First-principles data

compound & space group & system & theory & cell volume per atom [Å³/atom] & observed \\
\hline
ordered Cd0.2Mg0.8S & R3m & - & MACE-MPA-0 (machine-learned potential) & 23.8 & - \\
antiperovskite Sc3InN & - & -0.5% (001) biaxial strain & GGA-PBE & 17.7 & unstrained Sc3InN (Pm-3m): volume 17.60 Å³/atom (diffraction) \\
Mo3Co & P4/mmm & - & vdW-DF-C09 & 14.3 & - \\
PtAgCuAl & Pmmm & uniaxial strain ∥ [010]: -0.5% & MACE-MPA-0 (machine-learned potential) & 14.6 & - \\
Ga2AlAs2Sb & Imm2 & - & PET-OMAD-S (machine-learned potential) & 24.7 & - \\
ordered In0.5Ga1.5O3 & R3 & - & PET-OMAD-S+D3(BJ) (machine-learned potential) & 10.3 & - \\
Heusler LiAg2In & Fm-3m & uniaxial strain ∥ [111]: +1% & r²SCAN & 17.8 & unstrained LiAg2In (Fm-3m): volume 17.72 Å³/atom (diffraction) \\
Y2O3 & P-421c & +1.6% (110) biaxial strain & GGA-PBEsol & 17.9 & unstrained Y2O3 (Ia-3): volume 14.81 Å³/atom (diffraction) \\
Sr3Ca3Au2ZnHg & Amm2 & +1.2% (001) biaxial strain & PET-OMAD-S (machine-learned potential) & 30.2 & - \\
MoOS & P4/nmm & - & optB88-vdW & 14.1 & - \\
ordered Hf0.5Zr0.5C & R-3m & - & r²SCAN & 12.8 & - \\
BaSrHf2O6 & Fm-3m & - & SevenNet-0 (machine-learned potential) & 14.5 & - \\